* NaAg4Br5 (space group No. 139), +0.8% equibiaxial strain in (001): DFT-PBEsol ΔE vs. the undeformed cell 0.603 meV/atom, average in-plane normal stress (+ tensile, − compressive) 0.511 GPa
* Sc2Ni2Si (space group No. 71): HSE12s θ_D from the mean sound velocity 400.7 K
* HfTa5N6 (space group No. 187): optB86b-vdW E_form -1.38 eV atom⁻¹
* Pb3SeTe2 (space group No. 71), (001) biaxial strain, ε_∥ = +2%, ε_⊥ = 0: DFT-HSE06 calculated band gap 0.99 eV
* Zn4AsPN6 (space group No. 8), +2% equibiaxial strain in (010): DFT-r2SCAN cell volume per atom 11.3 Å³/atom
* Y2Rh3Cu (space group No. 166): DFT-r2SCAN c-axis resistivity scaling figure of merit (ρ_0λ) 12.31 10⁻¹⁶ Ω m²
* WNbGeSi3 (space group No. 123): DFT-PBEsol cell volume per atom 14.2 Å³/atom
* PbSiTe3 (space group No. 162): r2SCAN+rVV10 D(E) averaged from about 0.4 eV below to about 0.4 eV above E_F 0.471 states/eV per atom, frequency of the highest optical mode at Γ in the computed cell 449.3 cm-1
* AlB2P3 (space group P3m1): HISS calculated minimum vertical band gap 2.639 eV
* PbGe8Si3 (space group No. 156), P = 4 GPa: DFT-PBEsol cell volume per atom 22.1 Å³/atom
* Fe3Rh (space group No. 221): DFT-HSE06 (remark: not the ground state) calculated band gap 0.00 eV
* MoSe2 (space group No. 166): r2SCAN+rVV10 calculated density 6.944 g/cc, mean nearest-neighbour distance 2.545 Å, unit cell dimension a 3.288 Å, cell length c 19.45 Å, mean bond length between the Mo site and its 6 nearest neighbours 2.545 Å [expt.: MoSe2 (2H, P63/mmc): density = 6.9 g/cm³]
* hexagonal diamond Si, -0.5% uniaxial strain parallel to [0001]: DFT-PBEsol cell volume per atom 20.0 Å³/atom [expt.: unstrained Si (Fd-3m): volume = 20.02 Å³/atom (300 K, diffraction)]
* Hf2ZrS4Te2 (space group No. 156), P = 2 GPa: HSE06+D3(BJ) D(E) averaged from about 0.2 eV below to about 0.2 eV above E_F 0.172 states/eV per atom
* Ti3Fe2Pd (space group P4/mmm): DFT (LDA) D(E) averaged from about 0.4 eV below to about 0.4 eV above E_F 0.792 states/eV per atom
* ordered Ba0.5Ca0.5NiSi (space group No. 99): DFT-PBEsol lowest ω_opt(Γ) (< 0 if imaginary) 86.10 cm-1, phonon-limited basal-plane resistivity at 300 K 27.10 μΩ cm, c-axis resistivity due to electron-phonon scattering at 300 K 61.63 μΩ cm, electron-phonon interaction constant lambda 0.418, electronic mean free path ℓ at 300 K 4.837 nm